Computed values

RPA@r2SCAN run on CSe2 in P-3m1 finished: ΔEf = 1.46 eV atom⁻¹
r2SCAN+rVV10 run on ZrPt₆Cu in No. 123, at 16 GPa finished: calculated energy band gap = 0.00 eV
DFT (PBEsol) run on Cr₄AgHgSe₈ in No. 216, spins parallel finished: calculated energy band gap = 0.00 eV
HSE06 hybrid DFT run on Li2RaSiSe4 in I-42m finished: ΔEf = -1.35 eV atom⁻¹
optB88-vdW run on AgAuZnSiS₄ in No. 82, +2% biaxial strain in the (001) plane finished: calculated energy band gap = 0.85 eV
DFT-LDA run on SrPd₂CdAl in No. 119 finished: N(E) within ~0.2 eV of EF = 0.424 states/eV per atom
DFT (PBEsol) run on Ba₂Zn₂Ge in No. 15 finished: average volume per atom = 27.3 Å³/atom
SCAN run on pyrochlore Sc₂Si₂O₇ finished: CBM effective mass = 1.80 m₀
DFT (PBEsol) run on Cs2SiF6 in Fm-3m finished: average volume per atom = 19.2 Å³/atom [measured: volume 19.52 Å³/atom (diffraction)]
HSE06 hybrid DFT run on EuNi2Ga in P63/mmc finished: average volume per atom = 18.9 Å³/atom
MACE-MPA-0 (machine-learned potential) run on MnFe₄Co₂Pd in No. 139 finished: average volume per atom = 12.3 Å³/atom
DFT (PBEsol) run on Cr2Pd3Pt3 in Fmmm, spins ferromagnetic finished: net magnetization = 0.64 μB/atom